DFT results

compound	symmetry	system	experiment	functional	remark	result
rhombohedral In4As3Sb	R3m, rhombohedral	substitutional Cd impurity at the In site (site 1 of 4), 6.25% Cd substitution	-	PBEsol	doubtful: the moment doesn't fit the electron count, so bands are partly filled on this k-mesh	net magnetic moment of the simulation cell (spin only) 0.630 Bohr magnetons; maximum site-projected spin moment 0.066 Bohr magnetons
orthorhombic Cu2GeSe3	Imm2, orthorhombic	-	formation enthalpy = -173.9 kJ/mol (298 K, EMF)	PBE	-	formation enthalpy -0.25 eV per atom
rhombohedral ZnMgSi2O6	R3, rhombohedral	-	-	PBE+D3	-	formation enthalpy -2.61 eV per atom
trigonal Pd6GeSi2	P3, trigonal	substitutional Al impurity at the Si site (site 1 of 2), 1 out of 6	-	PBE	-	energy of substitution -0.41 eV
rhombohedral CdPb3SSe3	R3m, rhombohedral	neutral Pb antisite on the Cd site, 32 atoms/cell	-	r2SCAN	-	calculated width of the largest electronic gap close to EF 0.552 eV; calculated E_gap (HOMO-LUMO) 0.552 eV
monoclinic PtCoGeSi	P21, monoclinic	-	-	PET-OMat-S (machine-learned potential)	-	B0 157 GPa
TiVRuC	P-3m1	Ir substituting for Ru, 25% Ir	-	LDA	-	near-Fermi-level density of states (DOS, window half-width ≈ 0.4 eV) 0.694 states/eV per atom
rhombohedral HgMgSeTe	R3m, rhombohedral	(11-20) slab, d_slab = 4.4 Å	-	PBEsol	-	ionisation energy 5.61 eV
Ga2O3	-	(0001) slab, approximately 9 Å thick	-	PBEsol	-	calculated Eg 2.87 eV
hexagonal In5Ta6	P63/mmc, hexagonal	-	-	PBE	-	near-Fermi-level density of states (DOS, window half-width ≈ 0.4 eV) 0.511 states/eV per atom
tetragonal InAgSe2	-	(110) slab, d_slab = 6.4 Å	-	PBEsol	-	ionisation energy 5.63 eV
monoclinic Zr3HfSi2N8	Pm, monoclinic	-	-	PBE	-	theoretical density 5.041 g/cc; average nearest-neighbor distance 1.904 Å; unit-cell parameter a 8.130 Å; lattice constant b 3.297 Å; unit-cell edge length c 8.619 Å; lattice angle β of the conventional cell 117.8 °
rhombohedral CrCuS2	R3m, rhombohedral	substitutional Ni impurity at the Cr site, 1 out of 7	-	PBEsol	doubtful	unit-cell parameter a 3.454 Å; unit-cell edge length c 18.05 Å; doped-site bond distance d_avg, averaged over the 7 nearest neighbours 2.411 Å; per-atom volume change ΔV/V0 -0.829 %
Hf2Au	I4/mmm	neutral Hf vacancy, under -0.75% of biaxial strain in the (001) plane, 27-atom cell, Hf-rich	-	PBEsol	-	E_f 3.42 eV
rock-salt NbC	-	-	-	r2SCAN+rVV10	-	near-Fermi-level density of states (DOS, window half-width ≈ 0.4 eV) 0.370 states/eV per atom
Pt	-	-	volume = 15.08 Å³/atom (diffraction)	PBE	-	volume 15.6 Å3/atom